Calculated properties

crystal	space group	system	lab value	method	remark	result
diamond cubic Si(111)	-	d_slab = 15.7 Å, hydrogen termination	-	HSEsol	-	ionization potential (IP) 5.1 eV
ordered Al0.75In0.25P	P-43m, #215	point defect Li_i[0], 32-atom simulation cell, with respect to the elemental phases	-	PBE+D3(BJ)	doubtful: it includes the strain energy of another functional's geometry	formation enthalpy 0.5 eV
ScInSi2O7	C2, #5	-	-	WC	-	calculated energy gap 3.6 eV
ordered Mg0.25Zn0.75O(010)	Cm, #8	6.6 Å thick layer	Mg0.25Zn0.75O (alloy, P63mc): band gap 3.83 eV (film, optical absorption)	HSE06@PBE	-	calculated energy gap 3.5 eV
Y4InCu3	Im-3m	-	-	DFT-LDA	-	density of states within about 0.4 eV of the Fermi energy 0.886 states/eV per atom; energy of mixing ΔE_mix (reference states: YCu and YIn, both in space group Pm-3m) 61.48 meV atom⁻¹
ordered Hg0.5Cd0.5S(10-10)	P6_3mc, #186	10.8 Å thick layer	-	GGA-PBEsol	-	E_vac − E_CBM 5.0 eV
Hf2CN	R-3m	O substituting for C, 1 in 7	-	SevenNet-0 (machine-learned potential)	-	substitution energy -2.8 eV
InGa3PAs2Sb	Pmm2, #25	-	-	GGA-PBEsol	-	mean nearest-neighbour (NN) distance of gallium for a coordination number of 4 2.502 Å
YNbO4(001)	P2/c, #13	7.9 Å thick layer	-	GGA-PBEsol	-	ionization potential (IP) 7.2 eV
ferroelectric orthorhombic ZrO2(100)	-	10.5 Å thick layer	ZrO2 (phase not stated): electron affinity 2.07 eV	GGA-PBEsol	doubtful: the cells may differ in a second way, such as a distortion that only some of them made, so their differences needn't come from the stated change	E_vac − E_CBM 3.8 eV
CdZnCl4	-	sheet	-	GGA-PBE	-	lattice parameter a 3.754 Å; cell length b 12.99 Å; mean distance to the closest neighbouring atom 2.524 Å; thickness between the outermost atoms 2.997 Å; mean nearest-neighbour (NN) distance of zinc for a coordination number of 6 2.510 Å
Ta3Ge2Si4	-	thin film exposing the (001) face, ~13 Å slab cut parallel to {0001} of the hexagonal parent structure, with Sn occupying the outermost Si sites	-	GGA-PBEsol	-	mean distance to the closest neighbouring atom 2.610 Å; thickness between the outermost atoms 12.09 Å; substituent–host nearest-neighbor distance in the film 2.835 Å
Zr2GeSiO8	I-4	-	-	PBE0@PBE	-	calculated largest gap near EF 7.106 eV; calculated occupied-unoccupied gap 7.106 eV
PtS2	-	point defect S_Pt[0] in a sheet, 36-atom supercell	-	HSE06@PBE	-	E_vac − E_CBM 4.5 eV
Mg3Sn2SiN6	P31m, #157	-	-	PET-OMat-S+D3(BJ) (machine-learned potential)	-	transverse acoustic velocity vT in polycrystalline form 3.831 km/s; Debye temperature from elastic constants 543.2 K
o-HfO2(100)	Pca2_1, #29	13.2 Å thick layer	bulk HfO2 (monoclinic, P21/c): smallest direct gap 5.61 eV (powder, 300 K, diffuse reflectance)	HSE06@PBE	-	calculated minimum direct band gap 5.949 eV
SnGe3	P3m1	(11-20) surface, 8.3 Å film, hydrogen-capped	-	r2SCAN meta-GGA	-	ionization potential (IP) 4.8 eV
cubic perovskite BaTiO3	-	-	volume 13.61 Å³/atom (diffraction)	PET-MAD-S 1.6 (machine-learned potential)	-	mean atomic volume 13 Å³/atom
Hg2AsI(11-20)	R3m, #160	6.7 Å thick layer	-	DFT-LDA	-	surface energy 0.2 J/m2
SrPd2Ge2(100)	I4/mmm, #139	6.6 Å thick layer	bulk SrPd2Ge2 (ThCr2Si2 type, I4/mmm): band gap 0 eV (a metal, no gap)	r2SCAN meta-GGA	-	calculated energy gap 0.0 eV
ThCu2	P6/mmm, #191	point defect Ar_i[0], in the copper-rich limit, using a cell of 36 atoms	-	r2SCAN meta-GGA	-	formation enthalpy 5.7 eV
Ru2CoAl3	Cmmm	(100) surface, 4.1 Å film	-	GGA-PBEsol	-	mean distance to the closest neighbouring atom 2.423 Å; film thickness t from the outermost nuclear positions 2.736 Å; min. internuclear distance 2.420 Å
Ru2CoNi3Al6(010)	Cmmm, #65	6.2 Å thick layer	-	GGA-PBE	-	surface energy 1.8 J/m2
TiTaC2(110)	P4/mmm, #123	6.6 Å thick layer	-	optB88-vdW	doubtful: it includes the strain energy of another functional's geometry	surface energy 1.9 J/m2